Simulation summary

formula, space group, method, incompressibility [GPa], measured
ZrS₂ (zirconium(IV) sulfide), Fd3̄m, r2SCAN, 44, "ZrS2 (P-3m1): bulk modulus = 32.7 GPa (powder, synchrotron XRD without pressure medium)"
Ca₂In₃, Fdd2, MACE-MPA-0 (machine-learned potential), 34, -
Fe₃Co, P4/nmm, SevenNet-l3i5 (machine-learned potential), 333, -
CsRb₃Br₄F₄, Amm2, SevenNet-l3i5 (machine-learned potential), 16, -